Computed values

With r2SCAN+SOC, we obtain for triclinic Tl2MgSeSTe2 in #1 a V/N of 32.5 A^3/atom. Calculations on cubic potassium titanium tantalum oxide K2TiTaO6 in #225 with SCAN+rVV10 yield a V/N of 12.3 A^3/atom. Calculations on cubic magnesium sulfide MgS2 in #205 (+1% equibiaxial strain in (001)) with GGA-PBEsol yield a V/N of 18.8 A^3/atom. With r2SCAN meta-GGA, we obtain for tetragonal Cr5Al intermetallic in #123 (remark: doubtful) a V/N of 13.2 A^3/atom. Calculations on half-Heusler PdTiGe (-0.75% equibiaxial strain in (110)) with PET-OMat-S (machine-learned potential) yield a V/N of 17.5 A^3/atom. Measurements on unstrained PdTiGe (P-62m) find a volume of 15.52 Å³/atom (293 K, diffraction). With SevenNet-l3i5 (machine-learned potential), we obtain for rhombohedral CdCaPH in #166 a V/N of 19.3 A^3/atom. With SevenNet-0 (machine-learned potential), we obtain for cubic cesium indium fluoride CsInF3 in #225 a V/N of 21.7 A^3/atom. With PET-OMat-S (machine-learned potential), we obtain for trigonal La2O2Se in #164 (at 2 gigapascals) a V/N of 20.5 A^3/atom. As measured, La2O2Se (P-3m1) at ambient pressure has a volume of 20.44 Å³/atom (diffraction). Calculations on triclinic MgSb2F12 in #2 with vdW-DF2 yield a V/N of 13.8 A^3/atom. With rVV10, we obtain for wolframite-type MoMgO4 in #13 a V/N of 11.2 A^3/atom. Measurements on MoMgO4 (C2/m) find a volume of 13.23 Å³/atom (293 K, diffraction). With r2SCAN meta-GGA, we obtain for orthorhombic RhAl3 intermetallic in #63 a V/N of 14.8 A^3/atom. With r2SCAN+D3(BJ)-ATM, we obtain for orthorhombic ZnMgLi2Rb2Se4 in #21 a V/N of 24.7 A^3/atom. With MACE-MPA-0 (machine-learned potential), we obtain for tetragonal barium ruthenium cobalt arsenide BaRuCoAs2 in #119 a V/N of 21.3 A^3/atom. Calculations on Na2CN2 in C2/m with GGA-PBEsol yield a V/N of 12.9 A^3/atom. Calculations on monoclinic scandium selenide ScSe2 in #12 with PET-OMat-S (machine-learned potential) yield a V/N of 21.6 A^3/atom. Calculations on zircon-type CrCaO4 with vdW-DF2 yield a V/N of 14.5 A^3/atom. Experiment gives CrCaO4 (I41/amd) a volume of 13.89 Å³/atom (diffraction).